Calculated properties

SrC2N2S2 (space group #15), biaxially strained by -3% in the (001) plane, cell otherwise fixed; HSE06@PBE; computed bandgap: 4.9 eV
ordered W0.5Mo0.5Te2 (space group #187); rev-vdW-DF2; C33: 46.87 GPa; C44: 20.87 GPa
TiO2 (space group Fd-3m); PBE; wavenumber of the lowest-lying optical phonon at the Brillouin zone centre (negative if imaginary): 29.96 1/cm; one-third of the trace of the high-frequency dielectric tensor: 3.224; direction-averaged n(0): 1.796; Δn (ne − no): 0.000 [expt.: TiO2 (phase not stated): refractive index 2.584 (single crystal); TiO2 (rutile, P42/mnm): electronic permittivity 7.37 (weighted mean over directions), size of the birefringence 0.279 (single crystal, at 650 nm)]
rhombohedral BaTiO3, (0001) in-plane biaxial strain of +1.5%; PBE; average volume per atom: 14 A^3/atom [expt.: unstrained BaTiO3 (R3m): volume 12.84 Å³/atom (diffraction)]
SiO2 (space group #70), +1.2% strain applied along the [001] axis; SevenNet-l3i5 (machine-learned potential); energy difference ΔE with respect to the unstrained lattice: 0.552 meV/atom; stress along the uniaxial loading direction (positive for tension): 1.097 GPa
InN, (0001) in-plane biaxial strain of +3%; PBE; average volume per atom: 17 A^3/atom [expt.: unstrained InN (P63mc): volume 15.39 Å³/atom (diffraction)]
Sn4SiC3 (space group #25), at 2 GPa; rVV10; average volume per atom: 19 A^3/atom
2H-AgNiO2 (space group P63/mmc); PBEsol; average volume per atom: 11 A^3/atom [expt.: AgNiO2 (R-3m): volume 11.45 Å³/atom (diffraction)]
RbGaO2 (space group #227), at 5 GPa; LDA; computed direct band gap: 2.830 eV
tetragonal SrTiO3 (space group I4/mcm); PBE0; computed bandgap: 4.1 eV [expt.: band gap 3.25 eV (perovskite, single crystal, 8 K, time-gated photoluminescence)]
MnFe2Pt3Ni6 (space group #25); MACE-MPA-0 (machine-learned potential); Hill shear modulus: 96.94 GPa; isotropic Young's modulus in the Voigt–Reuss–Hill (VRH) scheme: 251.4 GPa; ν_VRH: 0.297; polycrystalline longitudinal sound velocity: 5.264 km/s; polycrystalline transverse sound velocity: 2.830 km/s; Debye temperature derived from elastic moduli: 404.0 K
MgPbSn2O6 (space group #123); MACE-MPA-0 (machine-learned potential) (remark: without LO-TO splitting); highest-frequency Γ mode without LO–TO splitting: 816 1/cm
Ge3Bi2Te6 (space group #160), (0001) in-plane biaxial strain of -0.8%; rev-vdW-DF2; electronic DOS in a window of about ±0.4 eV centered on the Fermi energy: 0.197 states/eV per atom; energy difference ΔE with respect to the unstrained lattice: 0.908 meV/atom; avg. in-plane stress (+ = tension): -0.493 GPa
α-Fe; PBEsol; C12: 172.7 GPa; C44: 122.0 GPa; maximum atom-resolved spin moment: 2.226 μB; ν_VRH: 0.304; polycrystalline longitudinal sound velocity: 6.462 km/s; polycrystalline transverse sound velocity: 3.426 km/s [expt.: C12 141 GPa (α, bcc, single crystal, 298 K), C44 116 GPa (bcc, 250 K), ordered moment 2.22 μB (bcc, for Fe, polarised neutron diffraction), Poisson's ratio 0.3 (polycrystalline average), longitudinal speed of sound 5960 m/s (298 K, Armco iron), transverse speed of sound 3.23 km/s (293 K, isotropic solid)]
ordered Hg0.5Zn0.5Se (space group #156); Stillinger-Weber (force field); average volume per atom: 25 A^3/atom
HgZn5S4Se2 (space group Cm), +1.5% biaxial strain in the (001) plane, other dimensions held; r2SCAN; direction-averaged hole mass mh (harmonic mean): 0.434 m0; energy difference ΔE with respect to the unstrained lattice: 4.817 meV/atom; avg. in-plane stress (+ = tension): 2.305 GPa